HSE06@PBE gives the Cs4CdAsP(11-20) surface (R3m) (t_film = 15.5 Å) a calculated smallest direct gap of 1.020 eV.

PBEsol gives zinc-blende gallium arsenide (remark: doubtful: the gap is so narrow that the bands may be crossed or inverted) a calculated smallest direct gap of 0.113 eV. Measurements on it find a band gap of 1.43 eV (bulk).

HSE06@PBE gives the (001) surface of monoclinic InGaO3 (C2/m) (11.8 Å film) a calculated smallest direct gap of 2.183 eV. Experiment gives bulk InGaO3 (β-Ga2O3 type, C2/m) a band gap of 3.3 eV (approximate).

LDA predicts that a (100) thin film of RbC2N3 (thickness of about 9 Å, with substitution of the outermost N by P) has a calculated smallest direct gap of 2.936 eV.

PBE predicts that a (101) thin film of TiO2 (titanium dioxide) (thickness: approx. 10 Å) has a calculated smallest direct gap of 2.153 eV.

RPBE gives the InAlAsBi(11-20) surface (R3m) (t_film = 20.1 Å) a calculated smallest direct gap of 0.268 eV.

HSEsol gives the Mg3O2Se(11-20) surface (P-3m1) (t_film = 9.9 Å) a calculated smallest direct gap of 0.618 eV.

WC gives a (110) thin film of AgCl (silver chloride) (thickness: approx. 10 Å) a calculated smallest direct gap of 0.881 eV.

PBE0@PBE gives the alpha-gallium oxide(0001) surface (t_film = 4.5 Å) a calculated smallest direct gap of 4.695 eV. Experiment gives bulk Ga2O3 (corundum, R-3c) a smallest direct gap of 5.32 eV.

GLLB-SC predicts that a two-dimensional crystal of MoSTe (Cm) (2 layers thick) has a calculated smallest direct gap of 1.367 eV.

HSE06@PBE predicts that a (001) thin film of MgO (magnesium oxide) (thickness of about 8 Å, with substitution of the outermost Mg by Cd) has a calculated smallest direct gap of 3.130 eV.

HSEsol gives the (11-20) surface of PbCdSeTe (R3m) (4.3 Å film) a calculated smallest direct gap of 2.647 eV.

HSE06 predicts that BiSbSTe2 (R3m) has a calculated smallest direct gap of 0.673 eV.

PBEsol predicts that the Mg4Se3Te(010) surface (Cm) (t_film = 8.6 Å) has a calculated smallest direct gap of 2.605 eV.

LDA predicts that LiAgF2 (Pmn2_1) has a calculated smallest direct gap of 1.443 eV.

r2SCAN gives AlGa2N3 (Imm2) a calculated smallest direct gap of 2.958 eV. In experiments on AlGa2N3 (alloy, P63mc), the band gap is 4.09 eV (film, photoluminescence peak).

PBEsol predicts that the Ga2In3As5(11-20) surface (R3m) (t_film = 8.4 Å) has a calculated smallest direct gap of 0.977 eV.

r2SCAN+D3(BJ) predicts that the AlB2P2As(11-20) surface (P3m1) (t_film = 3.5 Å) has a calculated smallest direct gap of 1.838 eV.

RPBE+D3 gives a two-dimensional crystal of SiS2 (silicon disulfide) (P4_2/nmc) (3 layers thick) a calculated smallest direct gap of 2.059 eV.

r2SCAN gives the t-hafnium oxide(100) surface (t_film = 5.4 Å) a calculated smallest direct gap of 3.101 eV. When bulk HfO2 (phase not stated) is measured, the smallest direct gap is 5.9 eV.

HSE06 gives the (100) surface of Ga2S3 (Imm2) (12.6 Å film) a calculated smallest direct gap of 3.090 eV. In experiments on bulk Ga2S3 (Cc), the band gap is 3.2 eV.

PBE0@PBE predicts that InGaN2 (Cm) has a calculated smallest direct gap of 2.122 eV. Measurements on In0.5Ga0.5N (alloy, wurtzite, P63mc) find a band gap of 1.75 eV (film, 295 K, optical absorption).

r2SCAN+D3(BJ) gives the GeSiO4(010) surface (Cmmm) (t_film = 15.3 Å) a calculated smallest direct gap of 3.165 eV.

HSE06@PBE gives WMoS4 (Pmma) a calculated smallest direct gap of 1.921 eV. When WMoS4 (alloy, P63/mmc) is measured, the smallest direct gap is 1.92 eV (80 K, reflectance).

optB86b-vdW predicts that a (100)-oriented surface of YVO4 (yttrium orthovanadate) (I4_1/amd) (t_film = 7.1 Å) has a calculated smallest direct gap of 3.270 eV. When bulk YVO4 (I41/amd) is measured, the band gap is 3.7 eV (phosphor host, Eu activated).

PBE0@PBE gives a (10-10) thin film of CdSe (cadmium selenide) (thickness of about 15 Å, with substitution of the outermost Se by Te) a calculated smallest direct gap of 1.962 eV.

revTPSS predicts that the NaSi2N3(110) surface (Cmc2_1) (t_film = 9.5 Å) has a calculated smallest direct gap of 3.435 eV.

HSE06@PBE predicts that the (100) surface of GaAl2As3 (I-4m2) (4.1 Å film) has a calculated smallest direct gap of 2.492 eV.

PBE+D3(BJ) predicts that the BaSrBiCl(110) surface (P4/mmm) (t_film = 9.9 Å) has a calculated smallest direct gap of 0.488 eV.

PBE predicts that the KCaCO3F(11-20) surface (P-6m2) (t_film = 7.7 Å) has a calculated smallest direct gap of 3.795 eV.

HSE06@PBE gives a two-dimensional crystal of MoSeTe (P3m1) (2 layers thick) a calculated smallest direct gap of 1.855 eV.

HSE06@PBE predicts that the Os2P2NCl(010) surface (Pc) (t_film = 5.6 Å) has a calculated smallest direct gap of 1.193 eV.